Calculations on Sr4CuAu in P4/mmm with PBEsol (remark: without LO-TO splitting) yield a highest-frequency Γ mode without LO–TO splitting of 126 cm^-1. Calculations on SrCaZr2O6 in Imm2 (on the lattice of SrCaTi2O6) with r2SCAN (remark: without LO-TO splitting) yield a highest-frequency Γ mode without LO–TO splitting of 946 cm^-1. Calculations on YTeH in P-6m2 with SevenNet-0+D3(BJ) (machine-learned potential) (remark: without LO-TO splitting) yield a highest-frequency Γ mode without LO–TO splitting of 943 cm^-1. Calculations on Zr2TiPtSi4 in Pm with PBEsol (remark: without LO-TO splitting) yield a highest-frequency Γ mode without LO–TO splitting of 437 cm^-1. With r2SCAN, we obtain for HfNF in R-3m (remark: without LO-TO splitting) a highest-frequency Γ mode without LO–TO splitting of 623 cm^-1. With r2SCAN, we obtain for Pb2O3 in P21/c (at 16 GPa) (remark: without LO-TO splitting) a highest-frequency Γ mode without LO–TO splitting of 651 cm^-1. With HSE06, we obtain for V3Ru in Immm (remark: without LO-TO splitting) a highest-frequency Γ mode without LO–TO splitting of 339 cm^-1. With HSE06, we obtain for V3Cu in Cmmm (remark: without LO-TO splitting) a highest-frequency Γ mode without LO–TO splitting of 251 cm^-1. With HSE06+D3(BJ), we obtain for ordered GaSe0.5S0.5 in P3m1 (+1.5% strain along [1-100], no Poisson relaxation) (remark: without LO-TO splitting) a highest-frequency Γ mode without LO–TO splitting of 348 cm^-1. In experiments on unstrained GaSe0.5S0.5 (alloy, layered hexagonal, P63/mmc), the highest zone-centre phonon is 340 cm⁻¹ (Raman spectroscopy). With PBEsol, we obtain for CrLi8 in I4/mmm (constrained to the CrAu8 lattice) (remark: without LO-TO splitting) a highest-frequency Γ mode without LO–TO splitting of 383 cm^-1. Calculations on ordered Sc0.5In0.25Al0.25N in P2/m with PBEsol (remark: without LO-TO splitting) yield a highest-frequency Γ mode without LO–TO splitting of 677 cm^-1. Calculations on BaRuIn3 in Pm-3m with HSE06 (remark: without LO-TO splitting) yield a highest-frequency Γ mode without LO–TO splitting of 254 cm^-1. With r2SCAN, we obtain for ordered Mg0.2Cd0.6Hg0.2S in R3m (remark: without LO-TO splitting) a highest-frequency Γ mode without LO–TO splitting of 368 cm^-1. Calculations on ordered Nb0.5Ta0.5S1.5Te0.5 in P3m1 with r2SCAN+D3(BJ) (remark: without LO-TO splitting) yield a highest-frequency Γ mode without LO–TO splitting of 383 cm^-1. With PBEsol, we obtain for Ga2S2Te in Cc (remark: without LO-TO splitting) a highest-frequency Γ mode without LO–TO splitting of 376 cm^-1. Calculations on RbKAuAs in P21/m (-2.25% equibiaxial strain in (010), other strain components zero) with r2SCAN (remark: without LO-TO splitting) yield a highest-frequency Γ mode without LO–TO splitting of 216 cm^-1.